Computed values

Task: estimate the GGA-PBEsol result for Cd4Co [Ibam].
Answer: electron spin polarization in an energy window around E$_F$ -27.82 %

Q: What does r²SCAN give for tetragonal Fe$_{14}$CoNi [I4/mmm] (under biaxial strain of +2% in the (001) plane, other dimensions fixed)?
A: The electronic DOS in a window of about ±0.4 eV centered on the Fermi energy is 0.570 states/eV per atom, the electron spin polarization in an energy window around E$_F$ is -48.61 % and the largest on-site spin moment is 2.760 Bohr magnetons.

Q: What does r²SCAN give for monoclinic ordered RuCoSi$_{0.75}$Ge$_{0.25}$ [Pm]?
A: The mean bond length between the Ru site and its 13 nearest neighbours is 2.656 angstrom.

Q: What does r²SCAN give for hexagonal ordered Cs$_2$Rb$_{0.5}$K$_{0.5}$Bi [P$\bar{6}$2m]?
A: The enthalpy of formation is -0.51 eV atom⁻¹.

Task: estimate the r2SCAN+rVV10 result for tetragonal Hf$_2$FePtSb$_2$ [I$\bar{4}$2d] (+1.2% (001) biaxial strain).
Answer: ΔE vs. the undeformed cell 5.065 meV atom⁻¹ and average in-plane stress (tensile positive) 3.382 GPa

Q: What does PET-OMat-S (machine-learned potential) give for Cd2Mg5S7 [R3m]?
A: The atomic volume is 24.0 Å^3/atom.

Q: What does PET-OMat-S (machine-learned potential) give for orthorhombic Nb$_4$VB$_6$ [Cmmm]?
A: The atomic volume is 10.6 Å^3/atom.

Task: estimate the GGA-PBEsol result for monoclinic ordered NaLiMg$_{0.5}$Zn$_{0.5}$Te$_2$ [Cm] (uniaxially strained by +1.2% along [010]).
Answer: calculated minimum direct band gap 1.092 eV

In experiments on unstrained Mn2Ga2S5 (P-3m1), the band gap is 1.58 eV (powder, diffuse reflectance).
Task: estimate the PBEsol+DMFT result for Mn2Ga2S5 [P63/mmc] (on the lattice of Co2Ga2S5).
Answer: calculated VBM–CBM gap 0.71 eV

Task: estimate the OFR2 result for monoclinic C$_6$H$_8$N$_2$O$_2$ [P2$_1$/c] (P = 4 GPa).
Answer: effective mass of electrons 2.23 m₀

Task: estimate the HSE result for tetragonal PbSnBi$_2$ [I$\bar{4}$2d] (remark: doubtful: it includes the strain energy of another functional's geometry).
Answer: enthalpy of formation 0.23 eV atom⁻¹

Q: What does r2SCAN+rVV10 give for HfZr2Pt4Ge4 [Immm]?
A: The calculated VBM–CBM gap is 0.00 eV.